At the PBEsol level, VAlO3 (R32) (+1% uniaxial strain along [11-20]) shows a density of electronic states g(E) within roughly 0.2 eV on either side of the Fermi level of 0.493 states/eV per atom, a spin polarisation near the Fermi level of 99.99 %, a largest local magnetic moment (spin contribution) of 1.458 Bohr magnetons, an elastic strain energy of 0.786 meV/atom and a uniaxial stress (tension positive) of 2.890 GPa.
At the PBE level, Mn$_{6}$FeNi$_{7}$ (P4/mmm, #123) (-4.5% (001) biaxial strain) (remark: doubtful) shows an elastic strain energy of -1.463 meV/atom.
At the PBEsol level, CoCuAl (Imma) (at 8 GPa) shows a longest Co–neighbour distance in the first coordination sphere of 2.324 angstrom and a (V − V$_{0}$)/V$_{0}$ of -4.293 %.
According to HSE06+D3(BJ), ZrSSe (P6$_{3}$mc, #186) (with the lattice vectors of MoSSe) has a calculated band gap of 0.0 eV. Experimentally, unstrained ZrSSe (alloy, P-3m1) has a band gap of 1.32 eV (optical absorption).
According to SevenNet-0 (machine-learned potential), cubic perovskite CaNbO$_{3}$ (Pm$\bar{3}$m, #221) has an isotropic shear modulus μ (Hill approximation) of 56.43 GPa, a Young's modulus (Voigt–Reuss–Hill average) of 153.2 GPa, a C$_{11}$ of 339.4 GPa, a C$_{12}$ of 98.19 GPa, a C$_{44}$ of 32.06 GPa and a ν (Hill average) of 0.357.
According to HSE06@PBE, B$_{2}$NP (P3m1, #156) (+2% (11$\bar{2}$0) biaxial strain) has a calculated E$_{g}$^dir of 1.442 eV.
At the SevenNet-l3i5 (machine-learned potential) level, Hf$_{2}$ZrTiO$_{8}$ (Pmm2, #25) shows a volume per atom of 11 Å3/atom.
At the GW (G0W0 from PBE) level, layered hexagonal AlN (+1.2% strain applied along the [0001] axis) shows a calculated band gap of 4.6 eV. When unstrained AlN (P63mc) is measured, the band gap is 5.9 eV.
According to PET-OMat-S (machine-learned potential), In$_{3}$Ga$_{2}$Sb$_{4}$As (Imm2, #44) has a bulk modulus B of 41 GPa.
At the WC level, InSe (Pnnm, #58) (initial space group P21/c) (remark: doubtful: it includes the strain energy of another functional's geometry) shows a relative total energy (Pnnm phase taken as zero) of -0.31 meV/atom.
According to rVV10, WMoTe4 (P21/m) (-2.4% biaxial strain in the (001) plane) has an a of 6.236 angstrom, a cell length b of 3.475 angstrom, a unit-cell edge length c of 14.58 angstrom, a crystallographic density D$_{x}$ of 8.306 g cm⁻³, an average nearest-neighbor distance of 2.774 angstrom and a shortest bond length from Te to its first coordination sphere of 2.737 angstrom.
At the PET-MAD-S 1.6 (machine-learned potential) level, Ge$_{5}$C$_{3}$ (Cm, #8) (+3% (001) biaxial strain) shows a volume per atom of 15 Å3/atom.
At the optB88-vdW level, HfGeTa$_{2}$O$_{8}$ (Pmm2, #25) shows an electron effective mass of 0.78 m_e.
According to LDA, GaPO$_{4}$ (I$\bar{4}$, #82) (+3.6% [110] uniaxial strain, lateral dimensions fixed) has an electron effective mass of 1.31 m_e.
According to MS2, NaAg$_{3}$Li$_{4}$S$_{4}$ (P$\bar{4}$3m, #215) has an electron effective mass of 0.23 m_e.
At the SevenNet-l3i5 (machine-learned potential) level, Mg$_{2}$SnPBr$_{3}$ (P4/mmm, #123) shows a lowest zone-center optical phonon frequency (negative if imaginary) of 35.00 cm-1.
At the PBE level, CaSrHf$_{2}$O$_{6}$ (Amm2, #38) shows an electron effective mass of 0.78 m_e.
At the PET-OMat-S (machine-learned potential) level, Au4InBi (R3) shows an E$_{f}$ of -0.1 eV per atom.
At the PBEsol level, Cd$_{7}$SSe$_{6}$ (Imm2, #44) shows a crystallographic density D$_{x}$ of 5.531 g cm⁻³, an average nearest-neighbor distance of 2.605 angstrom, an a of 4.285 angstrom, a cell length b of 29.98 angstrom, a unit-cell edge length c of 6.043 angstrom and a mean Cd-site bond distance (CN = 4) of 2.622 angstrom.
According to PBE, PbCdSTe (P4/mmm, #123) (at p = 0.5 GPa) has a density of electronic states g(E) within roughly 0.2 eV on either side of the Fermi level of 0.147 states/eV per atom.
According to LDA, Sn2SSe (R-3m) (on the lattice of Pb2SSe) (remark: without LO-TO splitting) has a top zone-centre optical mode of 169 cm-1.
According to PBEsol, B3 BeSe (+2% strain applied along the [110] axis) has a volume per atom of 17 Å3/atom.
At the PET-OMAD-S (machine-learned potential) level, CdAl2Se2Te2 (Ama2) (C2 order with 50% unlike pairs) shows an isotropic shear modulus μ (Hill approximation) of 16.61 GPa, a Young's modulus (Voigt–Reuss–Hill average) of 42.59 GPa, a highest zone-center phonon frequency of the computed cell of 376.3 cm-1 and an energy per atom referenced to the C2-ordered phase with 67% unlike pairs of 42.93 meV/atom.
According to rev-vdW-DF2, Ga$_{2}$AlB$_{3}$N$_{6}$ (R3, #146) (at p = 6 GPa) has a calculated E$_{g}$^dir of 1.329 eV.